{"compound": "LaRuSi3 (lanthanum ruthenium silicide)", "space_group": "#107", "method": "DFT-r2SCAN", "computed band gap [eV]": 0.00, "measured": "band gap 0 eV (a metal, no gap)"}
{"compound": "Li5GaF8 (lithium gallium fluoride)", "space_group": "#65", "method": "G0W0 with spin-orbit coupling", "computed band gap [eV]": 12.40}